{"compound": "Sc5AsSe5", "space_group": "C2/m", "method": "N12", "remark": "doubtful: it includes the strain energy of another functional's geometry", "formation energy [eV/atom]": -1.51}
{"compound": "bismuthinite (Bi2S3)", "space_group": "Pnma", "lab value": "formation enthalpy = -143 kJ/mol", "method": "rev-vdW-DF2", "formation energy [eV/atom]": -0.49}
{"compound": "Zn2IrCa", "space_group": "Cmcm", "method": "optB88-vdW", "remark": "doubtful: it includes the strain energy of another functional's geometry", "formation energy [eV/atom]": -0.43}
{"compound": "FrMnBr3", "space_group": "P63/mmc", "method": "r2SCAN meta-GGA", "remark": "not the ground state", "formation energy [eV/atom]": -1.72}